Cd8S4Se3Te (Pm) was studied in PET-OMAD-S (machine-learned potential), where its E_form equals -0.56 eV atom⁻¹.
Co4Ge2PtRu2Si2 (P3m1) was studied in PBEsol, where its E_form equals -0.26 eV atom⁻¹.
In experiments on AuCu (P4/mmm), the formation enthalpy is -18 kJ/mol, or -0.0932 eV per atom (at 320 K, by liquid tin solution calorimetry). L10 AuCu (P4/mmm) was studied in LDA (remark: doubtful: it includes the strain energy of another functional's geometry), where its E_form equals -0.01 eV atom⁻¹.
Ag3AsS4 (Pmn21) was studied in r2SCAN (remark: doubtful: it includes the strain energy of another functional's geometry), where its E_form equals -0.15 eV atom⁻¹.
Measurements on Mg3O8P2 (farringtonite, P21/c) find a formation enthalpy of -3780.7 kJ/mol (298 K). Within LDA, Mg3O8P2 (R-3m) (remark: doubtful: it includes the strain energy of another functional's geometry) is found to have an E_form of -2.83 eV atom⁻¹.
Within LDA, W2MoSi6 (C222) (remark: doubtful: it includes the strain energy of another functional's geometry) is found to have an E_form of -0.43 eV atom⁻¹.
A sheet of W2MoTe4Se2 was studied in PBEsol, where its E_form equals -0.28 eV atom⁻¹.
When NTa (phase not stated) is measured, the formation enthalpy is -252.4 kJ/mol (298 K). ε-NTa (P-62m) was studied in PBEsol, where its E_form equals -1.36 eV atom⁻¹.